First-principles data

Formula	Symmetry	System	Method	Remark	Result	lab value
MnFe6In3GaTiO18	Pnn2, No. 34	(100) surface	r²SCAN+U	-	ionisation energy 5.14 eV	-
Rb2CuPd2S4	Pm, No. 6	-	r²SCAN+rVV10	-	energy gain ΔE of the spin-spiral (SS) state vs. the lowest collinear state 0.9 meV per magnetic atom; magnitude of the spin-spiral wave vector q 236 ° per nm; spin-spiral period length 2π/q 15 Å; deviation from collinearity of the nearest mutually rotated spins in the spin spiral 68 deg	-
ZnMnGeO4	Pnma, No. 62	-	r²SCAN+U	-	volume per atom 11.8 Å³ per atom	-
Ti7Ge	P222, No. 16	-	r2SCAN	-	formation energy per atom -0.19 eV/atom	-
MnCo2CuInSi	R3m	-	r2SCAN	-	volume per atom 13.5 Å³ per atom	-
WMo2N	C2/m, No. 12	-	r2SCAN	-	magnetic moment 0.00 μB/atom	-
Fr2Nd2MgCdPo6	Amm2, No. 38	(100) surface	r²SCAN+rVV10	-	γ_surf 0.46 J m-2	-
La2YCuO5	Cm, No. 8	-	r2SCAN	-	magnetic moment 0.00 μB/atom	-
Fe7Ta3O18	P312	-	r2SCAN	-	formation energy per atom -2.14 eV/atom	-
Nb2SiO7	C2/c, No. 15	-	r²SCAN+rVV10	-	formation energy per atom -2.93 eV/atom	-
rock-salt SnP	-	-	r²SCAN+rVV10	-	shear modulus μ 50 GPa; elastic modulus (E) 126 GPa	-
ordered GeTe0.5S0.5	Pmc21, No. 26	-	r²SCAN+rVV10	-	magnetic moment 0.00 μB/atom	-
LuSbO4	P2/c	-	r2SCAN	-	formation energy per atom -2.58 eV/atom	-
In10SnS14	Pm, No. 6	-	the RPA on formation and cohesion (on r²SCAN's orbitals)	from white Sn	RPA-calculated E_form -0.69 eV/atom	-
Mn4Fe5	I4/mmm, No. 139	-	r2SCAN	-	formation energy per atom 0.10 eV/atom	-
AlB2-type CrB2	P6/mmm, No. 191	-	PBEsol	-	shear modulus μ 197 GPa; elastic modulus (E) 477 GPa	shear modulus = 175 GPa (single crystal, 300 K, rectangular parallelepiped resonance), Young's modulus = 540 GPa
Cu2TaO4	P-1, No. 2	-	r²SCAN+rVV10	-	magnetic moment 0.00 μB/atom	-
Sn4As2Se	P-1, No. 2	-	r²SCAN+rVV10	-	magnetic moment 0.00 μB/atom	-
Fe4AlGeSi4	P4/mmm, No. 123	-	r2SCAN	-	density 6.07 g/cm3; E_hull (compound itself excluded from the hull) 85 meV/atom; cohesive energy 4.66 eV/atom; DOS at the Fermi level 0.22 per eV per atom	-
Sr3AsN	Pnma	light: sun, lifetime: 1, gap: HSE06, bands: semilocal	a photovoltaic cell's simulation (drift-diffusion, with HSE06's gap and AMSET on r²SCAN's bands)	-	photovoltaic efficiency η in sunlight 14.3 %; Voc (solar illumination) 0.86 V; Isc per watt of incident sunlight 216 mA/W; J–V curve fill factor under solar irradiation 77 %	-
MnBe4Al	F-43m, No. 216	-	r2SCAN	-	magnetic moment 0.00 μB/atom	-
MnPtO3	R3c, No. 161	-	r²SCAN+U	-	magnetic moment 0.00 μB/atom	-
TiCr2In	Fm-3m, No. 225	-	r2SCAN	-	maximum atomic magnetic moment μ_max 3.52 μB; magnetization 0.17 T; magnitude of the spin polarization at the Fermi level 100 %; energy advantage of parallel spin alignment over the best alternative arrangement -197 meV per magnetic atom	-
Bi2Cu2O5	C2/m, No. 12	-	r²SCAN+rVV10	-	maximum atomic magnetic moment μ_max 0.55 μB; magnetization 0.00 T; energy advantage of parallel spin alignment over the best alternative arrangement -107 meV per magnetic atom	-